Simulation summary

At the PET-OMat-S+D3(BJ) (machine-learned potential) level, CO₂ (P4₂/mnm, No. 136) shows an average volume per atom of 15.3 Å3/atom. Experiment gives CO2 (Pa-3) a volume of 14.82 Å³/atom (150 K, diffraction).
At the r2SCAN meta-GGA level, Zr₂Ag₂Ga₃Sn (Fmmm, No. 69) shows a density of states N(E) averaged over approximately E_F ± 0.2 eV of 0.353 states/eV per atom.
At the r2SCAN meta-GGA level, TaW₇ (C2/m, No. 12) (ε = +1.6% along [100], all other strain components zero) shows a density of states N(E) averaged over approximately E_F ± 0.2 eV of 0.352 states/eV per atom, a strain energy of 6.085 meV per atom and a uniaxial tensile stress (negative in compression) of 7.391 GPa.
At the PBEsol+D3(BJ) level, ordered Sr₀.₅Ca₀.₅SO₄ (R-3, No. 148) (remark: doubtful: it includes the strain energy of another functional's geometry) shows a heat of formation of -2.35 eV atom⁻¹.
At the optB86b-vdW level, Mg₂LaRh (Cmcm, No. 63) (remark: doubtful: it includes the strain energy of another functional's geometry) shows a heat of formation of -0.45 eV atom⁻¹.
At the r²SCAN+SOC level, Sc₅MnPd₄ (P4/mmm, No. 123) shows a density of states N(E) averaged over approximately E_F ± 0.2 eV of 0.777 states/eV per atom, a largest single-site spin moment (m_max) of 3.761 μB and a maximum absolute site-resolved orbital moment m_orb of 0.007 μB.
According to HSE06 hybrid DFT, Ca₂Ti₂SnO₈ (C2/m, No. 12) (uniaxial [001] strain of -1.5%) has a lattice parameter along the a axis of 11.30 Å, a lattice constant b of 6.123 Å, a c of 5.152 Å, a density of 4.220 g/cc, an average nearest-neighbor distance of 1.997 Å and a shortest Ti–X distance (X in the first shell) of 1.883 Å.
According to SOGGA11, CrVHfN₃ (P3m1, No. 156) has an average volume per atom of 9.8 Å3/atom.
At the GGA-PBEsol level, LaAgZn₂ (Fm-3m, No. 225) shows a bulk modulus K of 74 GPa.
At the MGGAC level, C₄H₁₀ (P2₁/c, No. 14) (-3.6% (001) biaxial strain, out-of-plane dimension fixed) (remark: doubtful) shows a hole effective mass (harmonic mean over directions) of 3.181 m₀.
According to r2SCAN meta-GGA, a two-dimensional crystal of InSe has a computed minimum direct band gap of 2.007 eV.
According to GLLB-SC, ordered Ba₀.₅Sr₀.₅Zr₀.₅Ti₀.₅O₃ (F-43m, No. 216) (uniaxial [001] strain of +3%) (remark: doubtful) has a hole effective mass (harmonic mean over directions) of 1.693 m₀.